DFT results

crystal & symmetry & functional & remark & energy of formation [eV per atom] & lab value \\
\hline
K$_2$SrNb$_2$O$_7$ & I4/mmm & LDA & doubtful: it includes the strain energy of another functional's geometry & -2.99 & - \\
BaGa$_2$HfO$_6$ & R-3 & rSCAN & - & -2.82 & - \\
Co$_2$Pt$_7$ & P-31m & r2SCAN & doubtful: it includes the strain energy of another functional's geometry & -0.09 & - \\
Sr$_4$As$_2$ClBr & P-1 & PET-MAD-S 1.6+D3(BJ) (machine-learned potential) & - & -1.95 & - \\
NiCu$_2$ & P-3m1 & HSE06 & doubtful: it includes the strain energy of another functional's geometry & 0.08 & - \\
TiNi$_3$ & I4/mmm & PBEsol & - & -0.44 & TiNi3 (P63/mmc): formation enthalpy = -169 kJ/mol (by direct synthesis calorimetry) \\
V2FeIr3 & Cmmm & TM & doubtful: it includes the strain energy of another functional's geometry & -0.41 & - \\
Sn$_2$Ge$_2$SSe$_3$ & Cmmm & revTPSS & doubtful: it includes the strain energy of another functional's geometry & -0.33 & - \\
Al$_2$SbBi & P-4m2 & PET-OMAD-S (machine-learned potential) & - & 0.00 & - \\
Cu$_2$HgSiSe$_4$ & I-42m & vdW-DF2 & - & -0.24 & - \\
Mo3Au2 & I4/mmm & r2SCAN+SOC & - & 0.18 & - \\
LuLiO$_2$ & P6$_3$/mmc & PBEsol & - & -2.89 & - \\
Ga5In2P4Sb3 & R3m & r2SCAN & - & -0.23 & - \\
K3Rb3H4Br2 & C2 & BLYP+D3 & - & -1.03 & - \\
ScSCl & Pmmn & PET-OMAD-S+D3(BJ) (machine-learned potential) & - & -2.17 & - \\
IrCo$_4$NiGa$_2$ & R-3m & r2SCAN & - & -0.10 & - \\